Computed values

VSn3S8, sheet
functional: WC
theoretical band-gap energy: 0.00 eV

Al2O3 (R3m)
functional: HSE06@PBE
theoretical band-gap energy: 5.80 eV
experiment: Al2O3 (α, R-3c): band gap 8.8 eV (300 K)

NbO5V (Cm), ε_biax = -3.6% in the (001) plane, all other strains zero
functional: r2SCAN
nearest-neighbor distance averaged over all atoms: 1.737 Å
shortest bond length from O to its first coordination sphere: 1.580 Å
distance from oxygen to the furthest atom in its first coordination sphere: 2.151 Å

A7 antimony, -1.5% uniaxial deformation along [1-100]
functional: PBE
average strain perpendicular to the loading direction: 0.528 %

BeBrCl (Pbam), -3% uniaxial deformation along [001]
functional: MACE-MPA-0+D3(BJ) (machine-learned potential)
E(ε) − E(0): 3.446 meV per atom
uniaxial stress σ (positive in tension): -1.419 GPa

PbPd4Zn (P-6m2)
functional: PET-OMat-S (machine-learned potential)
second-order elastic constant C44: 11.81 GPa
Hill-averaged Poisson ratio: 0.420
polycrystalline longitudinal sound velocity: 3.657 km/s
transverse elastic wave velocity in the polycrystal: 1.359 km/s
Θ_D (elastic): 179.3 K

ordered NaCaAs0.5Sb0.5 (P4mm)
functional: PBE
unit-cell parameter a: 5.124 Å
unit cell dimension c: 7.525 Å
ρ: 2.713 g cm⁻³
nearest-neighbor distance averaged over all atoms: 2.977 Å

GeSe (germanium selenide), 2D sheet, uniaxial strain ε_xx = +0.75%, x ∥ shortest lattice vector
functional: PBEsol
hole effective mass (harmonic mean over directions): 0.113 m_e
E(ε) − E(0): 0.243 meV per atom
uniaxial stress as force per unit width (positive for tension): 0.328 N/m

SnO2 (tin dioxide) (C2221)
functional: PBEsol
remark: doubtful
hole effective mass (harmonic mean over directions): 6.484 m_e

CoGeNiSi (Pmn21)
functional: PBEsol
average DOS within approximately ±0.2 eV of the Fermi level: 0.353 states/eV per atom

InSbSeTe2, 2D sheet
functional: PBE
nearest-neighbor distance averaged over all atoms: 2.927 Å
thickness excluding van der Waals radii: 7.051 Å
unit-cell parameter a: 4.216 Å
average distance from the In site to its 3 nearest neighbors: 2.742 Å

ErFe4Si2 (Pnnm)
functional: PBE
average volume per atom: 13.4 Å3/atom

Co6Ni5Rh (P3m1), +0.8% uniaxial deformation along [0001]
functional: MACE-MPA-0 (machine-learned potential)
average volume per atom: 11.4 Å3/atom

GdRu2 (Fd-3m), in the unit cell of GdFe2
functional: PBEsol
nearest-neighbor distance averaged over all atoms: 2.664 Å
average distance from the Ru site to its 6 nearest neighbors: 2.519 Å

alpha-nickel(II) sulfide
functional: rSCAN
average volume per atom: 13.1 Å3/atom
experiment: volume 13.71 Å³/atom (300 K, diffraction)

trigonal Te (P3221), +3.6% uniaxial strain along [0001]
functional: r2SCAN+rVV10
remark: doubtful: the gap is so narrow that the bands may be crossed or inverted
theoretical smallest valence-to-conduction band gap at the same k-point: 0.048 eV
experiment: unstrained Te (P3121): band gap 0.33 eV (0 K)

cuprite cuprous oxide, -3% uniaxial deformation along [111]
functional: GW (G0W0 from PBE)
theoretical smallest valence-to-conduction band gap at the same k-point: 1.218 eV
experiment: unstrained Cu2O (Pn-3m): band gap 2.1 eV (298 K)

CoFe2 (Cmmm), in the unit cell of CoAl2
functional: PW91
average DOS within approximately ±0.2 eV of the Fermi level: 0.427 states/eV per atom
electron spin polarization in an energy window around E_F: -28.79 %
maximum local spin moment: 2.809 Bohr magnetons

C3GeO8 (C2), +1% uniaxial deformation along [100]
functional: LDA
electron effective mass m*: 1.01 m_e

ordered W0.5Mo0.5S1.5Te0.5 (Imm2)
functional: MACE-MPA-0+D3(BJ) (machine-learned potential)
average volume per atom: 19.5 Å3/atom

Ge2SbScTe5 (P3m1), +3% equibiaxial strain in (0001)
functional: GLLB-SC
theoretical band-gap energy: 0.59 eV

CuPt-ordered InGaAs2 (R3m), -0.5% biaxial strain in the (0001) plane
functional: PET-OMAD-S (machine-learned potential)
lowest Γ-point phonon frequency excluding acoustic modes (imaginary reported as negative): 41.57 cm^-1

ordered Ta0.6Nb0.4C (R-3m), +1% uniaxial deformation along [11-20]
functional: PBEsol
average DOS within approximately ±0.2 eV of the Fermi level: 0.333 states/eV per atom
E(ε) − E(0): 1.796 meV per atom
uniaxial stress σ (positive in tension): 5.131 GPa

Eu2Ni6P4Pt (Pmn21)
functional: PBE+U
average volume per atom: 14.6 Å3/atom

ordered Ge0.7Si0.3 (R3m)
functional: GFN1-xTB (tight binding)
theoretical band-gap energy: 0.22 eV

Ge2N4Si (Pm)
functional: PBEsol
average volume per atom: 11.7 Å3/atom

Co2CuTi (P3m1)
functional: MACE-MPA-0 (machine-learned potential)
Voigt–Reuss–Hill shear modulus: 55.08 GPa
Young's modulus (Voigt–Reuss–Hill average): 145.8 GPa
second-order elastic constant C11: 235.3 GPa
second-order elastic constant C12: 132.4 GPa
second-order elastic constant C13: 82.70 GPa
second-order elastic constant C33: 193.5 GPa

NbMo (Cmmm), -1.5% biaxial strain in the (100) plane
functional: PET-OMat-S (machine-learned potential)
E(ε) − E(0): 8.525 meV per atom
avg. in-plane stress (+ = tension): -5.490 GPa

ordered InP0.25As0.75 (Amm2)
functional: PBEsol
average volume per atom: 27.5 Å3/atom

ordered Hf0.5Zr0.5SiO4 (Amm2), under 3 GPa pressure
functional: PBE+D3(BJ)
electron effective mass m*: 0.37 m_e

B2 AlRu
functional: r2SCAN
average DOS within approximately ±0.2 eV of the Fermi level: 0.759 states/eV per atom
avg. Fermi velocity v_F: 5.794 10⁵ m/s

TlBiSe2 (R-3m), on the lattice of TlBiS2
functional: LDA
remark: without LO-TO splitting
highest Γ-point phonon frequency: 164 cm^-1